Simulation summary

compound  space group  case  theory  computed largest spacing between adjacent energy levels near the Fermi level [eV]  computed energy separation between the highest filled and lowest empty states [eV]  experiment
Ga3In5Se8  P3m1  Zn(In) (site 5 of 5), site fraction 1/15  HSE06+D3(BJ)  0.682  0.000  -
HfSn3O8  Cm  -  r2SCAN50  7.903  7.903  -
zinc-blende lithium bromide  -  I(Br), site fraction 1/27  B1WC  5.748  5.748  undoped LiBr (Fm-3m): optical gap 7.2 eV (lowest absorption peak)
AlIn3N8Sc4  Pm  -  DD-RSH-CAM  2.568  2.568  -